With r2SCAN+rVV10, we obtain for LiSbSi2O6 (space group C2/c) a heat of formation of -2.55 eV per atom. Calculations on Nb₆C₇ (space group P-3m1) with r2SCAN+rVV10, from the Fermi surface yield an average plasma frequency of 3.48 eV. Calculations on Cd₃In (space group Pm-3m) with r2SCAN yield a calculated density of 8.23 g/cc, a formation energy with respect to competing phases of 27 meV atom⁻¹ and an electronic density of states at the Fermi level N(E_F) of 0.31 per eV per atom. With r2SCAN, we obtain for sodium hexafluorohafnate (Na₂HfF₆) (space group P4₂/mnm) a cell volume per atom of 14.5 Å³/atom. With r2SCAN+rVV10, we obtain for Na₃SbBr₆ (space group R-3) a heat of formation of -1.31 eV per atom. Calculations on BeHCO (space group P-3m1) with HSE06 yield a computed minimum direct band gap of 5.32 eV. Calculations on Li₂GeWO₆ (space group R3) with r2SCAN yield a cell volume per atom of 9.4 Å³/atom. Calculations on BaAl₂Te₄ (space group P4/nbm) with r2SCAN yield an ε_∞ (r2SCAN) of 6.19. Calculations on KYCu₂O₄ (space group P4/mmm) with r2SCAN yield a calculated density of 5.10 g/cc, a formation energy with respect to competing phases of 4 meV atom⁻¹ and an E_coh per atom of 4.91 eV per atom. Calculations on NaBa3SnSb (space group Pmn21) with r2SCAN+rVV10 yield a calculated density of 4.72 g/cc, a formation energy with respect to competing phases of 33 meV atom⁻¹ and an E_coh per atom of 3.24 eV per atom. Calculations on sulvanite copper niobium selenide (space group P-43m) with DD-r2SCANH with spin-orbit coupling yield a computed band-gap energy of 2.31 eV. Experiment gives it a band gap of 2.14 eV (powder, optical absorption). With r2SCAN+rVV10, we obtain for TlZnMoO₄(OH) (space group P2₁) a calculated density of 5.67 g/cc and an E_coh per atom of 4.62 eV per atom.